First-principles data

In₂GaP₂Sb (space group P3m1, no. 156), neutral vacant In site (Va_In) (next to 1 P and 3 Sb), 24-atom cell, from the pure elements | PBE+D3(BJ) (remark: doubtful: it includes the strain energy of another functional's geometry) | defect formation enthalpy ΔH_f 0.7 eV
ordered Si₀.₅Sn₀.₂₅Ge₀.₂₅ (space group P31m, no. 157) | GFN1-xTB (tight binding) | second-order elastic constant C44 24.91 GPa | Voigt-Reuss-Hill Poisson ratio ν_VRH 0.318 | calculated Vickers hardness (empirical relation) 4.828 GPa | aggregate compressional wave velocity V_P 5.377 km s⁻¹ | aggregate shear-wave velocity V_S 2.778 km s⁻¹ | Debye temperature from elastic constants 317.5 K
beta-GaSe (space group P6₃/mmc, no. 194), free-standing 2D crystal, 2 layers | HSE06 | conduction band minimum below the vacuum level 3.6 eV; vs experiment: GaSe (phase not stated): electron affinity = 3.35 eV
3C-SiC(110), 6.2 Å film, hydrogen-capped | HSE06 | conduction band minimum below the vacuum level 2.4 eV
Al₂NP (space group P3m1, no. 156), neutral O at an interstitial site (Oᵢ), under -2% of biaxial strain in the (0001) plane (on the ordered crystal's own axes), 36-atom cell, from the pure elements | PBE+D3 (remark: doubtful: it includes the strain energy of another functional's geometry) | defect formation enthalpy ΔH_f -1.8 eV
δ-Al₃Ni₂(0001), 19.6 Å film | PET-OMat-S (machine-learned potential) | surface formation energy 1.7 J/m^2
ordered InTe₀.₂₅Se₀.₅S₀.₂₅ (space group P3m1, no. 156), Pb replacing In (Pb_In) (site 1 of 4), 1 in 16 | PBE+D3(BJ) | lattice constant a 4.090 Å | length of lattice vector c 16.66 Å | doped-site bond distance d_avg, averaged over the 4 nearest neighbours 2.878 Å | change in cell volume per atom 1.294 %
ordered GaAs₀.₅Sb₀.₅(11-20) (space group P3m1, no. 156), 8.5 Å film | PBE | VBM depth below vacuum 4.9 eV
Cd₃STe₂(100) (space group I-4m2, no. 119), 6.8 Å film | PBE | conduction band minimum below the vacuum level 4.1 eV
CrSiTe₃ (space group R-3, no. 148), free-standing 2D crystal, 1 layer | HSE06 | conduction band minimum below the vacuum level 4.3 eV
PdNiSi4 (space group R-3m), (11-20) surface, 7.9 Å film | rev-vdW-DF2 | calculated energy gap 0.0 eV
PdCo₂(10-10) (space group P-3m1, no. 164), 11.4 Å film | MACE-MPA-0 (machine-learned potential) | surface formation energy 1.8 J/m^2
BaSiN₂(001) (space group Cmce, no. 64), 11.5 Å film | PBE | VBM depth below vacuum 3.1 eV
Zn₄ZrSnSiGeN₈ (space group P1, no. 1) | PET-MAD-S 1.6+D3(BJ) (machine-learned potential) | aggregate shear-wave velocity V_S 3.655 km s⁻¹ | Debye temperature from elastic constants 530.9 K
NbSi₂C₃(11-20) (space group P3m1, no. 156), 4.7 Å film | LDA | WF 4.5 eV
K₂PtF₆ (space group P-3, no. 147), neutral F self-interstitial (Fᵢ), 27-atom cell | PBE | total spin magnetic moment of the cell 0.999 μ_B | largest atomic spin magnetic moment 0.398 μ_B
B2 KCl(110), 10.8 Å film | HSE06@PBE | calculated energy gap 5.5 eV; vs experiment: bulk KCl (Fm-3m): band gap = 8.7 eV
GeSiO4 (space group P21), (100) surface, 13.2 Å film | HSE06@PBE | calculated energy gap 3.2 eV
SnSi7Ge3C5 (space group Cm) | RPBE (remark: doubtful: it includes the strain energy of another functional's geometry) | mixing enthalpy with respect to I-4m2 SnSi₇Ge₈ and I-4m2 SnSi₇C₈ 433.1 meV atom⁻¹
ordered CdS₀.₅Te₀.₃₇₅Se₀.₁₂₅ (space group P3m1, no. 156), P replacing S (P_S) (site 2 of 2), 25% P | mBJ | calculated largest eigenvalue gap in the neighborhood of the Fermi level 1.455 eV | calculated energy separation between the highest filled and lowest empty states 0.000 eV
RbLaSi₄ (space group C222₁, no. 20) | PET-OMat-S (machine-learned potential) | volume 24 Å³ per atom
BiFe2AlO6 (space group R3), neutral Al vacancy, 40-atom cell | r2SCAN+rVV10 | total spin magnetic moment of the cell 3 μ_B | largest atomic spin magnetic moment 3.782 μ_B
Sr2ZrTiO6 (space group I4/m), (100) surface, 11.1 Å film | LDA+U | calculated energy gap 3.3 eV
CdZnS2 (space group R3m), (11-20) surface, 7.9 Å film | LDA (remark: doubtful: it includes the strain energy of another functional's geometry) | surface formation energy 0.6 J/m^2
MgO (space group Fm-3m) | PBE0@PBE | calculated energy gap 7.2 eV; vs experiment: band gap = 7.8 eV (magnesia)
Nb (space group Im-3m), (001) surface, 14.7 Å film | PBEsol | mean nearest-neighbour (NN) spacing 2.779 Å | z_max − z_min of the slab's atomic positions 12.76 Å | minimum interatomic distance 2.728 Å
PbSnSTe (space group Pmmn), (100) surface, 8.7 Å film | PBE | conduction band minimum below the vacuum level 3.7 eV
Rh, (110) slab, about 8 Å thick, with Ni for the outermost Rh | PBEsol | mean nearest-neighbour (NN) spacing 2.479 Å | height difference Δz between the highest and lowest atoms 6.208 Å | nearest-neighbour distance from a substitution site to the rest of the slab 2.446 Å
Sn₃PbSe₃S (space group P4/mmm, no. 123) | PBEsol | volume 26 Å³ per atom
3R-TaS2 (space group R3m) | rSCAN | electronic density of states near the Fermi level (within about 0.2 eV) 0.707 states/eV per atom | average electron speed at the Fermi level 2.839 10⁵ m/s
SrHfTe₆ (space group Amm2, no. 38), free-standing 2D crystal, 2 layers | PBE+D3(BJ) | electronic density of states near the Fermi level (within about 0.2 eV) 0.348 states/eV per atom
BiSbSeTe₂ (space group R3m, no. 160), free-standing 2D crystal, 2 layers | PBE+D3(BJ) | cleaving energy 0.4 J/m^2